ordered Mg$_{0.25}$Zn$_{0.75}$S$_{0.25}$Te$_{0.75}$ (Pm) by HSE => average nearest-neighbor distance around Zn (CN = 4) 2.603 angstrom
HgSr$_{2}$F$_{6}$ (Immm) by r²SCAN (remark: doubtful) => hole effective mass (harmonic mean over directions) 3.392 m0
ordered In$_{0.75}$Ga$_{0.25}$As (Pmm2) by HSE => calculated energy band gap 0.5 eV; vs experiment: In0.75Ga0.25As (alloy, F-43m): band gap = 0.57 eV (13 K, photoluminescence)
In$_{3}$ZnCa$_{2}$ (Cm) by SevenNet-0 (machine-learned potential) => wavenumber of the lowest-lying optical phonon at the Brillouin zone centre (negative if imaginary) 49.90 cm^-1
CdCaBr$_{2}$ (R-3m) by WC => calculated minimum direct band gap 1.794 eV
MgK$_{2}$H$_{4}$ (I4/mmm) by HSE (remark: without LO-TO splitting) => highest Γ-point phonon frequency 1174 cm^-1
CaGeP$_{2}$ (I-42d) by r²SCAN => E$_{f}$ -0.6 eV/atom
TaCo2Al (Fm-3m) by PBEsol+SOC => magnetic moment 0.5 μB per atom; vs experiment: saturation moment per atom = 0.375 μB